Calculated properties

| Crystal | Space group | Functional | Result | experimental value |
|---|---|---|---|---|
| CaPd2Au4 | I4/mmm | MACE-MPA-0 (machine-learned potential) | modulus of rigidity (Hill average) 28.61 GPa; modulus of elasticity (Hill average) 78.52 GPa; C11 132.1 GPa; C12 102.8 GPa; C13 68.36 GPa; C33 177.1 GPa | - |
| cubic tin monotelluride | - | r2SCAN | modulus of rigidity (Hill average) 30.11 GPa; modulus of elasticity (Hill average) 73.55 GPa; C11 125.6 GPa; C12 3.13 GPa; C44 17.91 GPa; Poisson's ratio from the Hill-averaged bulk and shear moduli 0.221 | shear modulus = 20.8 GPa (isotropic average of measured elastic constants), Young's modulus = 51.2 GPa (ultrasonic pulse echo), C11 = 112.5 GPa (298 K), C12 = 2.1 GPa (298 K), C44 = 9.7 GPa (single crystal), Poisson's ratio = 0.267 (isotropic average of measured elastic constants) |
| CdHgZn2Se4 | Pm | GAM | modulus of rigidity (Hill average) 17.17 GPa; modulus of elasticity (Hill average) 45.00 GPa; highest Γ-point phonon frequency of the simulation cell 178.9 cm^-1; Poisson's ratio from the Hill-averaged bulk and shear moduli 0.310; aggregate compressional wave velocity VP 3.356 km/s; polycrystalline transverse sound velocity 1.760 km/s | - |
| CsZn2BO3Cl2 | R32, #155 | PBEsol | modulus of rigidity (Hill average) 13.55 GPa; modulus of elasticity (Hill average) 36.06 GPa; C11 90.92 GPa; C12 39.07 GPa; C13 21.87 GPa; C33 30.55 GPa | - |